Computed values

Calculations on a (11-20) film of InGaNAs (about 7 Å thick (on the ordered crystal's own axes)) with r2SCAN meta-GGA yield an IP of 4.77 eV. In experiments on CdS (P63mc), the longitudinal speed of sound is 4.5 km/s (single crystal, 300 K, piezoelectrically active mode) and the Debye temperature is 216 K (calorimetric, low-temperature limit, T = 0; Mn impurity present). In experiments on CdS (wurtzite, P63mc), the transverse speed of sound is 1.84 km/s. With PET-OMat-S (machine-learned potential), we obtain for zinc-blende CdS (F-43m) a longitudinal sound speed in the polycrystalline material of 4.128 km/s, a speed of sound (shear waves, polycrystal) of 2.010 km/s and a θD from elastic constants of 226.4 K. Calculations on HfSiC2 (R3m) with HSE06@PBE yield a computed bandgap of 2.05 eV. Calculations on a neutral vacancy on the Ni sublattice (next to 2 Co, 2 Fe, 2 Mn and 6 Ni) in tetragonal MnFeCoNi₅ (P4/mmm, tetragonal) (32-atom cell) with DFT (PBEsol) yield a DOS within ~0.4 eV of EF of 0.962 states/eV per atom, a spin polarisation in the vicinity of the Fermi level of -17.45 %, a cell spin magnetic moment of 40.92 μB and a max. atomic spin moment ms of 3.126 μB. In experiments on K2PdCl4 (P4/mmm), the volume is 28.77 Å³/atom (diffraction). With PET-OMAD-S (machine-learned potential), we obtain for tetragonal K₂PdCl₄ (P4/mmm, tetragonal) an average volume per atom of 28.5 Å³/atom. With DFT (PBE), we obtain for the (100) facet of monoclinic AlNbO₄ (C2/m, monoclinic) (11.6 Å film) an E_vac − E_CBM of 4.32 eV. With rev-vdW-DF2, we obtain for a sheet of FeOCl (Pmmn) (2 layers) (remark: not the ground state) a work function φ of 6.59 eV. With DFT (PBEsol), we obtain for N substituting for As in trigonal InAs (P3m1, trigonal) (1 in 18) a lattice parameter a of 4.252 Å, a c-axis length of 6.989 Å, an average nearest-neighbor distance at the 4-coordinate dopant site of 2.241 Å and a relative change in volume per atom of -3.230 %.